{"formula": "chalcopyrite CuInSe2", "sg": "I-42d", "case": "(110) surface, 6.1 Å film", "xc": "DFT-PBE", "VBM depth below vacuum [eV]": 5.18, "measured": "CuInSe2 (I-42d): ionisation energy = 5.65 eV (single crystal, (011) face, photoelectron spectroscopy)"}
{"formula": "CuPt-ordered InGaP2", "sg": "R3m", "case": "(11-20) surface, 8.1 Å film", "xc": "HSE06@PBE", "theoretical E_gap [eV]": 2.04, "measured": "bulk Ga0.5In0.5P (CuPt-ordered, R3m): band gap = 1.85 eV (298 K, ordered alloy, smallest gap observed)"}
{"formula": "CdI2-type NiTe₂(101̄1)", "case": "thickness t = 11.1 Å", "xc": "DFT-PBEsol", "WF [eV]": 4.90, "measured": "NiTe2 (P-3m1): work function = 4.5 eV (single crystal, (0001) face, 300 K, low-energy cutoff in two-photon photoemission)"}
{"formula": "hcp Y(101̄1)", "case": "thickness t = 8.2 Å", "xc": "DFT-r2SCAN", "remark": "doubtful: it includes the strain energy of another functional's geometry", "γ_surf [J m⁻²]": 1.08}
{"formula": "Ni₃Al₄(001)", "sg": "C2/m", "case": "thickness t = 9.0 Å", "xc": "DFT-PBEsol", "WF [eV]": 4.52}
{"formula": "PbSnS₃", "case": "2D sheet", "xc": "DFT-HSE06", "theoretical E_gap [eV]": 0.31}
{"formula": "ZrTiSi₄(110)", "sg": "F222", "case": "thickness t = 8.6 Å", "xc": "RPBE", "remark": "doubtful: it includes the strain energy of another functional's geometry", "γ_surf [J m⁻²]": 1.82}
{"formula": "TaSTe", "sg": "F-43m", "case": "(001) surface, 5.3 Å film", "xc": "PET-OMAD-S (machine-learned potential)", "γ_surf [J m⁻²]": 0.50}
{"formula": "rock-salt RbH", "sg": "Fm-3m", "case": "(110) surface, 6.3 Å film", "xc": "DFT-PBEsol", "CBM depth below vacuum [eV]": 1.15}
{"formula": "AlB2-type ZrB₂", "xc": "SCAN", "density of states within about 0.4 eV of the Fermi energy [states/eV per atom]": 0.092}
{"formula": "InGaAlP₃(112̄0)", "sg": "P3m1", "case": "thickness t = 6.0 Å", "xc": "HSE06@PBE", "CBM depth below vacuum [eV]": 4.62}
{"formula": "Ge3Si", "sg": "P3m1", "case": "P substituting for Ge (site 5 of 6), 1 in 24", "xc": "DFT-PBEsol", "unit-cell edge length a [Å]": 3.969, "lattice constant c [Å]": 12.92, "average distance from the impurity site to the 4 nearest atoms [Å]": 2.400, "lattice volume change on a per-atom basis [%]": -0.471}
{"formula": "Ti₃CN₂(101̄0)", "sg": "P3̄m1", "case": "thickness t = 5.2 Å", "xc": "DFT-PBE", "density of states within about 0.2 eV of the Fermi energy [states/eV per atom]": 0.506}
{"formula": "WMoS₃Te", "sg": "P3m1", "case": "bismuth dopant on a tungsten site (next to 3 S and 3 Te), site fraction 1/6", "xc": "SevenNet-0+D3(BJ) (machine-learned potential)", "substitution energy E_sub [eV]": 2.73}
{"formula": "TaNbW₂CN₃", "sg": "P4mm", "xc": "DFT-PBE", "density of states within about 0.4 eV of the Fermi energy [states/eV per atom]": 0.370}
{"formula": "TiNbCN", "sg": "P3m1", "case": "boron dopant on a carbon site, with 25% boron", "xc": "DFT-PBE", "density of states within about 0.4 eV of the Fermi energy [states/eV per atom]": 0.704}
{"formula": "Bi₂O₂Se", "sg": "I4/mmm", "xc": "DFT-PBE", "unit-cell edge length a [Å]": 3.924, "lattice constant c [Å]": 12.39, "measured": "a = 3.891, c = 12.21 Å (quoted from Boller 1973)"}
{"formula": "CoPtSi₂", "sg": "Pmn2₁", "xc": "MACE-MPA-0 (machine-learned potential)", "Hill shear modulus [GPa]": 85.93, "Young's modulus E in the Hill approximation [GPa]": 224.3, "polycrystalline Poisson's ratio ν (Hill average)": 0.305, "longitudinal wave speed cL in a polycrystal [km/s]": 5.669, "vt (polycrystal) [km/s]": 3.003, "elastic-constant Debye temperature TD [K]": 419.5}
{"formula": "SnPb₃Se₂Te₂", "sg": "I4/mmm", "xc": "MS2", "remark": "doubtful: it includes the strain energy of another functional's geometry", "mixing energy relative to Pb₂SeTe and Sn₂SeTe in the P4/mmm structure [meV atom⁻¹]": -3.145}
{"formula": "LaTe₃", "case": "selenium dopant on a tellurium site (4-fold site) in a sheet, site fraction 1/24", "xc": "PET-OMat-S (machine-learned potential)", "remark": "doubtful: the cells may differ in a second way, such as a distortion that only some of them made, so their differences needn't come from the stated change", "substitution energy E_sub [eV]": -0.58}
{"formula": "Rb₃Au₃Sb₂", "sg": "R3̄m", "xc": "DFT (LDA)", "formation energy from the elements [eV/atom]": -0.40}
{"formula": "wurtzite CdSe(101̄0)", "sg": "P6₃mc", "case": "thickness t = 7.6 Å", "xc": "DFT-HSE06", "theoretical E_gap [eV]": 2.21, "measured": "bulk CdSe (hexagonal, P63mc): band gap = 1.8 eV"}
{"formula": "PbCdTe₂(112̄0)", "sg": "R3̄m", "case": "thickness t = 8.7 Å", "xc": "DFT (LDA)", "average distance from each atom to its closest neighbor [Å]": 2.836, "slab thickness d between the centres of the outermost atoms [Å]": 7.247, "smallest interatomic separation [Å]": 2.767}
{"formula": "Ge₄Sn", "sg": "Imm2", "xc": "DFT-PBEsol", "formation energy from the elements [eV/atom]": 0.03}